Formula & Symmetry & Case & Theory & Remark & Result & measured \\
\hline
P$_2$O$_5$(111) surface & Fdd2 & - & DFT-r2SCAN & may be polar & E$_{surf}$ 0.96 J/m^2 & - \\
Sc$_3$GaO$_6$ & R-3 & - & DFT-r2SCAN & - & rigidity modulus 86 GPa; modulus of elasticity in tension 223 GPa & - \\
BaLuCuFeO$_5$ & P4mm & - & DFT-r2SCAN & - & theoretical density 7.49 g/cm3; decomposition energy ΔE$_d$ (compound minus competing phases) 10 meV atom⁻¹; atomisation energy per atom 5.65 eV/atom & - \\
CdSnAsP(010) surface & Cc & - & DFT-r2SCAN & - & IP 5.33 eV & - \\
CaMgF$_4$ & C2/c & - & DFT-HSE06 & - & computed VBM–CBM gap 9.39 eV & - \\
Pd$_{13}$Ge$_2$ & P-1 & - & Meep, on r²SCAN & - & wire-grid polarisation extinction ratio for 248 nm light 19.9 dB; WGP transmittance at 248 nm 43 % & - \\
Ca$_3$Mg$_4$In$_4$ & Immm & - & DFT-r2SCAN & - & atomic volume 26.9 Å³ per atom & - \\
SrSn$_3$S$_4$ & Pm-3m & - & r²SCAN+rVV10 & - & magnetic moment 0.00 μB per atom & - \\
SrCoGe$_3$ & I4mm & compare: mixture & LDA against the same mixture relaxed again & - & LDA energy relative to the mixture of competing phases -41 meV atom⁻¹ & - \\
W2FeB2 & Immm & (112) surface & DFT-r2SCAN & - & E$_{vac}$ − E$_F$ 4.92 eV & - \\
ZrNi$_4$As$_2$(221) surface & P4$_2$/mnm & - & DFT-r2SCAN & - & E$_{surf}$ 1.57 J/m^2 & - \\
wurtzite MgTe & P63mc & - & HSE06, of the electrons alone, at long wavelengths & - & optical anisotropy Δn 0.021; index of refraction 2.230 & - \\
HfP & Fm-3m & - & DFT-r2SCAN & - & incompressibility 152 GPa & - \\
K3LaTe2O9 & P63/mmc & - & G₀W₀@r²SCAN, before the exciton & - & one-shot GW bandgap before subtracting the exciton binding energy 5.72 eV & - \\
Ba$_6$IrO$_2$ & C2/c & - & DFT-r2SCAN & - & formation enthalpy -1.29 eV/atom & - \\
XA-type Fe$_2$CoSi & - & - & DFT-r2SCAN & - & incompressibility 216 GPa & - \\
CaGa$_2$ & P6$_3$/mmc & - & optB86b-vdW & - & formation enthalpy -0.57 eV/atom & formation enthalpy = -116 kJ/mol (give or take 0.05, at 298 K, by liquid-gallium solution calorimetry) \\
C$_4$N$_6$ & Cmce & - & r²SCAN+rVV10 & - & formation enthalpy 0.68 eV/atom & - \\
orthorhombic perovskite GdGaO$_3$ & - & - & DFT-HSE06 & without scattering by spins & BTE-calculated a-axis lattice thermal conductivity κ$_L$ at T = 300 K at the HSE06 level 5.78 W m-1 K-1; b-axis lattice thermal conductivity at 300 K (HSE06, phonon BTE) 6.71 W m-1 K-1; lattice thermal conductivity along the c axis at 300 K (BTE, HSE06) 6.90 W m-1 K-1; average lattice thermal conductivity without isotope scattering at 300 K from the Boltzmann transport equation using HSE06 6.52 W m-1 K-1; lattice contribution to the thermal conductivity at 300 K, maximum over all directions (Boltzmann transport, HSE06) 6.90 W m-1 K-1 & - \\
BaIn2O4 & P63 & - & r²SCANh & - & computed E$_g$ (direct) 2.87 eV; computed band gap with SOC 2.87 eV; theoretical density 5.56 g/cm3; decomposition energy ΔE$_d$ (compound minus competing phases) 140 meV atom⁻¹ & BaIn2O4 (monoclinic, P21/c): band gap = 2.8 eV (powder, diffuse reflectance) \\
Bi$_2$SeS$_2$ & Pnma & - & r²SCAN+rVV10 & - & theoretical density 7.14 g/cm3; decomposition energy ΔE$_d$ (compound minus competing phases) 4 meV atom⁻¹; atomisation energy per atom 3.23 eV/atom & - \\
BaY$_2$Se$_4$ & Pnma & - & DD-RSH-CAM with spin-orbit coupling & - & computed VBM–CBM gap 2.43 eV & - \\
Ca$_4$Al$_6$O$_{12}$S & I-43m & - & DFT-r2SCAN & - & magnetic moment 0.00 μB per atom & - \\
Ni$_5$Zn$_2$Sb & Cmmm & - & DFT-r2SCAN & - & ratio of the second-largest to the largest principal plasma energy 0.91; fraction of incident solar radiation absorbed by a flat surface 38 %; visible light transmittance of a film 10 nm thick 33 %; localised surface plasmon Q factor (−ε$_1$/ε$_2$) for 633 nm light 0.55; R at 633 nm 62 %; polarization contrast in reflectance at 633 nm 12 points & - \\
MgAl2SiN4 & Pmn21 & - & MPB, on r²SCAN with the gap of HSE06 & - & smallest distance between the centers of two waveguides for 1550 nm light 2521 nm & - \\
Na$_2$Mg$_2$O$_3$(10-2) surface & P2$_1$/c & - & DFT-r2SCAN & - & IP 4.32 eV & - \\
In2AlP3 & I-4m2 & - & strained cells' stresses (r²SCAN) & - & AMSET input longitudinal modulus 127 GPa & - \\
ScNb$_2$B$_6$(30-32) surface & P6/mmm & - & DFT-r2SCAN & - & E$_{vac}$ − E$_F$ 4.18 eV & - \\
Nd(HCO$_2$)(SO$_4$)·H$_2$O & P4$_1$ & - & DFT-r2SCAN & 4f levels left out & computed VBM–CBM gap 5.21 eV & - \\
Sc4Ni3Al16 & P4/mmm & (101) surface, no spin & DFT-r2SCAN & - & E$_{vac}$ − E$_F$ 4.40 eV & - \\
ScCu$_2$P$_2$ & P-3m1 & - & anisotropic Eliashberg theory in r²SCAN & - & anisotropic Migdal–Eliashberg critical temperature T$_c$ (r²SCAN, SOC-corrected where applicable) 0.0 K & - \\
Ti$_4$CuN$_2$(001) surface & Cmcm & - & DFT-r2SCAN & - & E$_{surf}$ 2.44 J/m^2 & - \\